## Sb2Se3 (space group Pnma)
LDA results
calculated E_g (direct): 0.765 eV
experiment: smallest direct gap = 1.17 eV (orthorhombic, 298 K)

## PbBr2 (100) surface (space group P42/mnm), 17.6 Å slab
PBE results
calculated E_g (direct): 2.828 eV
experiment: bulk PbBr2 (Pnma): optical gap = 3.97 eV (8 K, polarized reflectance)

## CdZn2S2Se (11-20) surface (space group P3m1), 5.9 Å slab
PBE+D3(BJ) results
calculated E_g (direct): 2.007 eV

## PbGeS3 (space group P21/c), 2D slab, thickness of 2 layers
HSE06@PBE results
calculated E_g (direct): 2.718 eV
experiment: bulk PbGeS3 (monoclinic, P21/c): band gap = 2.4 eV

## anatase TiO2 (space group I41/amd), (110) surface, 4.0 Å film
HSE06 results
calculated E_g (direct): 3.490 eV
experiment: bulk TiO2 (anatase, I41/amd): smallest direct gap = 3.5 eV

## α-GeSe (space group Pnma), 2D slab, 1-layer-thick film
HSE06@PBE results
calculated E_g (direct): 1.512 eV
experiment: GeSe (Pnma): smallest direct gap = 1.52 eV (nanostructure, 4 layers, diffuse reflectance)

## SnO (space group Pnma), 2D slab, thickness of 4 layers
LDA results
calculated E_g (direct): 2.151 eV
experiment: bulk SnO (P4/nmm): smallest direct gap = 2.27 eV

## BaSb2O6 (space group P-31m)
PBE0@PBE results
calculated E_g (direct): 5.319 eV

## alpha-cristobalite SiO2 (100) surface, 10.2 Å slab
HSE06 results
calculated E_g (direct): 3.793 eV
experiment: bulk SiO2 (P42/mnm): optical gap = 8.75 eV (single crystal, 290 K, optical absorption threshold)

## Cd2ZnS2Se (100) surface (space group Imm2), 4.1 Å slab
HSE06 results
calculated E_g (direct): 3.214 eV

## HfMoN2O2 (110) surface (space group C2/m), 11.2 Å slab
PBE0@PBE results
remark: doubtful: the cells may differ in a second way, such as a distortion that only some of them made, so their differences needn't come from the stated change
calculated E_g (direct): 3.579 eV

## 2H-SiGe (11-20) surface, 3.9 Å slab, dangling bonds saturated with H
PBEsol results
calculated E_g (direct): 3.137 eV

## PbCaO2 (space group Pmma), (100) surface, 4.9 Å film
PBE0@PBE results
calculated E_g (direct): 3.778 eV

## Sr2TiSnO6 (100) surface (space group I4/m), 5.7 Å slab
PBE results
calculated E_g (direct): 2.955 eV

## α-cristobalite GeO2 (001) surface (space group P41212), 7.2 Å slab
PBEsol+D3(BJ) results
calculated E_g (direct): 2.011 eV
experiment: bulk GeO2 (rutile, P42/mnm): band gap = 4.68 eV

## InGa2P3 (010) surface (space group Imm2), 5.9 Å slab
PBEsol results
calculated E_g (direct): 0.830 eV

## scheelite SrWO4 (001) surface (space group I41/a), 8.9 Å slab
HSE06@PBE results
calculated E_g (direct): 6.330 eV

## AlN
PBE+D2 results
calculated E_g (direct): 4.105 eV
experiment: band gap = 6.23 eV (300 K)

## Al2AsSb (space group R3m)
PBE0@PBE results
calculated E_g (direct): 1.752 eV

## 2H-WTe2 (space group P63/mmc), sheet, 3 layers
r²SCAN+rVV10 results
calculated E_g (direct): 1.109 eV

## CoSbS (001) surface (space group P213), 8.8 Å slab
HSE06 results
remark: doubtful: the step to a band edge, which was taken from another method's bands, may not hold here
calculated E_g (direct): 1.195 eV
experiment: bulk CoSbS (Pbca): band gap = 0.62 eV (single crystal, 10 K, absorption edge in optical conductivity)

## B3PAsSb (space group P3m1)
revPBE+D3(BJ) results
calculated E_g (direct): 1.552 eV

## In3P2As (space group Imm2)
MS2 results
calculated E_g (direct): 0.476 eV

## TlBiSSe (space group C2/m)
PBE results
calculated E_g (direct): 0.372 eV
experiment: TlBiSSe (trigonal layered, hexagonal setting, S/Se disordered, R-3m): band gap = 0.03 eV (2 K, infrared magneto-transmission)